Computed values

DFT-PBE run on WTe2 (tungsten ditelluride), Nb(W) center in a sheet, Nb doping level: 8.33% finished: density of states within about 0.4 eV of the Fermi level = 0.229 states/eV per atom
PBEsol+U run on CuZn2As2O8 (001) in P-1, 18.8 Å thick finished: net magnetic moment = 0.1 μB per atom
DFT-PBEsol run on Ta2C (tantalum hemicarbide), (10-10) surface slab, t ≈ 11 Å, outermost Ta atoms replaced with Mo finished: work function = 3.7 eV
r2SCAN+rVV10 run on PtTe in R-3m finished: volume = 23 Å³ per atom [lab value: volume 22.65 Å³/atom (diffraction)]
DFT-PBEsol run on ilmenite-type cadmium metastannate (0001), 20.0 Å thick finished: theoretical smallest direct gap = 1.342 eV [lab value: bulk CdSnO3 (ilmenite, R-3): band gap 3.07 eV]
DFT-r2SCAN run on ordered InP0.5As0.5 in Pmn2_1 finished: theoretical widest gap near the Fermi level = 0.545 eV, theoretical gap between filled and empty levels = 0.545 eV
SevenNet-0+D3(BJ) (machine-learned potential) run on rutile SnO2 in P42/mnm, neutral O vacancy, 24-atom cell, Sn-rich finished: formation energy = 1.9 eV
HSE06@PBE run on YAlO3 in R-3c, (11-20) surface, 5.3 Å film finished: theoretical band gap = 5.7 eV
DFT-PBE run on tetragonal lithium indium oxide (001), 9.5 Å thick finished: electron affinity = 4.2 eV
DFT (LDA) run on SnGeSSe in Pm, sheet, 1 layer finished: theoretical smallest direct gap = 1.322 eV
PW91 run on Bi2O2Se (bismuth oxyselenide) in I4/mmm, (101) face, 7.4 Å thick (remark: doubtful: it includes the strain energy of another functional's geometry) finished: surface energy = 0.5 J/m²
DFT-PBEsol run on ordered InP0.2As0.8 (100) in I-4m2, 6.4 Å thick finished: electron affinity = 4.6 eV
DFT-r2SCAN run on CdHg2Te3 (11-20) in P3m1, 9.2 Å thick finished: surface energy = 0.2 J/m²
DFT-r2SCAN run on NbV3O10 in Pm finished: volume = 14 Å³ per atom
DFT-PBEsol run on thorutite (thorium titanate) finished: formation energy = -3.4 eV per atom [lab value: formation enthalpy -3.5642 eV/atom (brannerite, drop solution calorimetry)]
DFT-PBE run on Sc4AlInN6 (010) in Pmmn, 9.4 Å thick finished: mean distance to the nearest neighbour = 2.039 Å, distance between the film's outermost nuclei = 7.900 Å, shortest distance between two atoms = 1.914 Å
PBE+D3(BJ) run on Zn2PBr in R3m, isolated sheet, 1 monolayer finished: mean electron effective mass = 0.24 electron masses
AM05 run on Ti3Zn3N in Fd-3m finished: density of states within about 0.4 eV of the Fermi level = 0.709 states/eV per atom
DFT-PBE run on ordered Sn0.5Ge0.5O2 in P2_1/c finished: shortest distance between two atoms = 1.885 Å
DFT-PBE run on Zr3CN2 (10-10) in P-3m1, 5.6 Å thick finished: density of states within about 0.2 eV of the Fermi level = 0.503 states/eV per atom
DFT-PBEsol run on TiO2 (titanium dioxide) in P3_121, (10-11) face, 3.9 Å thick finished: electron affinity = 4.8 eV [lab value: TiO2 (phase not stated): electron affinity 4.1 eV (from conduction band minimum versus vacuum)]
DFT-HSE06 run on γ-lithium aluminum oxide finished: theoretical widest gap near the Fermi level = 6.314 eV, theoretical gap between filled and empty levels = 6.314 eV
PET-OMAD-S (machine-learned potential) run on TiPdSi2 in Pmc2_1 finished: bulk modulus = 146 GPa
PBE0 run on ZnGeN2 (zinc germanium nitride) in P3m1, Sb(Ge) center, substituted fraction x = 1/9 (remark: doubtful: the moment doesn't fit the electron count, so bands are partly filled on this k-mesh) finished: theoretical gap between filled and empty levels = 0.000 eV, net spin moment of the cell = 0.750 μB, largest spin moment on one atom = 0.126 μB
r2SCAN+D4 run on Sb2SeTe2 in R3m, isolated sheet, 2 ML (remark: doubtful) finished: electron affinity = 4.9 eV
DFT (LDA) run on BN (boron nitride) in P-6m2, isolated sheet, 2 ML finished: cleavage energy = 0.2 J/m²
DFT-PBEsol run on RuAg2 in Fm-3m, (111) surface, 3.6 Å film finished: density of states at the Fermi level = 0.863 states/eV per atom, spin polarisation near the Fermi level = -78.68 %, largest spin moment on one atom = 1.812 μB
DFT-r2SCAN run on WSi2 (tungsten disilicide), (0001) surface slab, t ≈ 9 Å, outermost Si atoms replaced with As finished: work function = 4.2 eV
HSE03 run on SnBiSbTe4 in R3m, sheet, 2 layers (remark: doubtful) finished: ionization potential = 5.0 eV
MACE-MPA-0+D3(BJ) (machine-learned potential) run on CaMg2I6 in C2/m finished: bulk modulus = 16 GPa
LAK run on Sc2BiSbSe4Te2 in Cm, sheet, 1 layer (remark: doubtful: it includes the strain energy of another functional's geometry) finished: formation energy = -0.9 eV per atom
DFT-PBE run on MgZn2S2Se in P3m1, +1.5% biaxial strain in the (0001) plane, indexed on the ordered cell finished: lattice constant a = 4.040 Å, lattice constant c = 9.645 Å